First-principles data

| Formula | Symmetry | Case | Theory | Remark | Result | experimental value |
|---|---|---|---|---|---|---|
| GaAlN2 | Pm | O_N defect (site 6 of 6), 1 in 12 | DFT-PBEsol | - | lattice parameter a 5.097 angstrom; lattice parameter b 2.942 angstrom; unit-cell parameter c 7.244 angstrom; doped-site bond distance d_avg, averaged over the 6 nearest neighbours 2.151 angstrom; change in average atomic volume 2.259 % | - |
| Cd5S2SeTe2 | R3m | - | DFT-PBEsol | without LO-TO splitting | maximum zone-center phonon frequency (no LO-TO splitting) 278 cm-1 | - |
| Li8BC7 | Fmm2 | close pair | SevenNet-0 (machine-learned potential) | - | defect pairing energy (negative when pairing is favourable) -0.158 eV | - |
| Ge3Si3N8 | R3 | Al_Ge defect, 1 in 6 | PBE+D3 | doubtful | net μ_spin per cell 0.000 μB; largest single-site spin moment (m_max) 0.000 μB | - |
| alpha-LiSiNO (100) surface | - | 5.2 Å film | rev-vdW-DF2 | - | valence band maximum below the vacuum level 6.1 eV | - |
| Ge7Si9 | P3m1 | As_Ge defect (site 3 of 7), 14.3% As | DFT-r2SCAN | - | lattice parameter a 3.925 angstrom; unit-cell parameter c 25.59 angstrom; doped-site bond distance d_avg, averaged over the 4 nearest neighbours 2.433 angstrom; change in average atomic volume 0.656 % | - |
| Ni2Cu3 (10-11) surface | R-3m | 6.4 Å film | MEAM (force field) | - | specific surface energy 1.6 J/m2 | - |
| Al4Se3S | R3m | - | DFT-HSE06 | - | computed maximum gap around the Fermi energy 1.898 eV; computed ε(lowest unoccupied) − ε(highest occupied) 1.898 eV | - |
| ZrTi3Si8 | Amm2 | Sb_Si defect (next to 4 Si and 4 Ti), 1 in 24 | DFT-PBEsol | - | substitutional energy 1.4 eV | - |
| rutile VO2 (100) surface | P4_2/mnm | 9.2 Å film | DFT-PBE | - | near-Fermi-level density of states (DOS, window half-width ≈ 0.2 eV) 0.390 states/eV per atom; spin polarization P close to the Fermi level 99.83 %; largest single-site spin moment (m_max) 1.013 μB | - |
| B2 LiMg | Pm-3m | - | DFT (LDA) | - | V/N 19 Å3/atom | - |
| WMoN2 | P3m1 | neutral V_Mo defect (site 2 of 2), 32-atom cell, from the pure elements | DFT-r2SCAN | doubtful: it includes the strain energy of another functional's geometry | formation energy E_f -0.4 eV | - |
| alpha-quartz SiO2 | P3_221 | - | DFT-PBEsol | - | V/N 13 Å3/atom | volume = 12.56 Å³/atom (diffraction) |
| HfTi3Si4 | Pm | neutral V_Ti defect (site 3 of 3), 32-atom cell | DFT-PBEsol | - | mean radial shift ⟨Δr⟩ of the defect's first neighbours (negative if inward) -0.079 angstrom; maximum change in position of a host atom 0.121 angstrom | - |
| In3AlN4 (11-20) surface | P3m1 | 8.6 Å film | DFT-PBEsol | - | valence band maximum below the vacuum level 5.4 eV | - |
| Ga8Se7S | P3m1 | neutral S_Ga defect (site 8 of 8), 48-atom cell, from the pure elements | PBE+D3(BJ) | - | formation energy E_f 2.3 eV | - |
| cubic antiperovskite Ni3GaN | - | - | PET-OMat-S (machine-learned potential) | - | V/N 11 Å3/atom | - |
| Ba3SrAl2Nb2O12 | I4mm | - | DFT-PBEsol | - | V/N 12 Å3/atom | - |
| Sc2Pb | - | thin film exposing the (10-10) face, about 9 Å thick, with Hf for the outermost Sc | WC | - | work function φ 4.0 eV | - |
| HfGeO4 | P2/c | - | DFT-PBE | - | θD from elastic constants 397.7 K | - |
| Ag (0001) surface | R-3m | 4.9 Å film | SCC-DFTB (tight binding) | - | near-Fermi-level density of states (DOS, window half-width ≈ 0.2 eV) 0.340 states/eV per atom | - |
| GaS | P-6m2 | two-dimensional structure, 1 layer | HSE06@PBE | - | valence band maximum below the vacuum level 6.7 eV | GaS (P63/mmc): ionisation energy = 6.5 eV (ultraviolet photoemission in ultrahigh vacuum) |
| SnZnTe2 | R3m | two-dimensional structure, 2 layers | rev-vdW-DF2 | - | mean nearest-neighbour distance 2.731 angstrom; thickness d from the bottommost to the topmost atom 13.50 angstrom; average interlayer spacing 8.386 angstrom | - |
| TaSeTe | P-6m2 | Nb_Ta defect (next to 6 Te), 1 in 8 | PET-MAD-S 1.6 (machine-learned potential) | doubtful: it includes the strain energy of another functional's geometry | substitutional energy -0.4 eV | - |
| Al2NP | R3m | neutral Li interstitial, under +0.75% of biaxial strain in the (0001) plane (on the ordered crystal's own axes), 28-atom cell, from the pure elements | DFT-r2SCAN | doubtful: it includes the strain energy of another functional's geometry | formation energy E_f 0.0 eV | - |
| Ba2HfTaO6 | P4/mmm | - | MACE-MPA-0 (machine-learned potential) | - | E_form -3.2 eV atom⁻¹ | - |
| Hf3CN2 | I4/mmm | - | DFT-PBE | - | lowest zone-center optical phonon frequency (negative if imaginary) 126.1 cm-1 | - |
| KO3Cl | - | (010) film, about 8 Å thick, with S for the outermost O | DFT-PBEsol | - | CBM depth below vacuum 2.8 eV | - |
| mackinawite (FeS) | P4/nmm | - | rVV10 | - | lattice parameter a 3.614 angstrom; unit-cell parameter c 5.024 angstrom | a = 3.675, c = 5.03 Å (mackinawite, sulfur-deficient FeS1-x, x 0.04-0.07) |
| Na3LiC4 | Pmm2 | - | DFT-PBE | doubtful: the cell and its end members may not have kept one structure | LiC–NaC mixing energy (Immm endmembers as reference) 36.80 meV/atom | - |
| ScCoTe | P-43m | neutral V_Co defect, 24-atom cell | DFT-PBEsol | - | mean radial shift ⟨Δr⟩ of the defect's first neighbours (negative if inward) 0.018 angstrom; maximum change in position of a host atom 0.535 angstrom | - |
| SiGe | P-6m2 | under +0.8% of biaxial strain in the (0001) plane | GFN1-xTB (tight binding) | - | computed ε(lowest unoccupied) − ε(highest occupied) 0.057 eV | - |